{"formula": "In2AsN", "sg": "P-4m2", "xc": "PET-OMAD-S (machine-learned potential)", "average volume per atom [Å³ per atom]": 21}
{"formula": "trigonal ordered Mo0.5W0.5C", "sg": "No. 164", "xc": "PET-OMat-S (machine-learned potential)", "average volume per atom [Å³ per atom]": 11}
{"formula": "HfWCN", "sg": "P3m1", "xc": "MACE-MPA-0 (machine-learned potential)", "average volume per atom [Å³ per atom]": 11}
{"formula": "rock-salt TaC", "sg": "Fm-3m", "case": "+1.2% uniaxial strain along [001]", "measured": "unstrained TaC (Fm-3m): volume 11.04 Å³/atom (diffraction)", "xc": "DFT-PBEsol", "average volume per atom [Å³ per atom]": 11}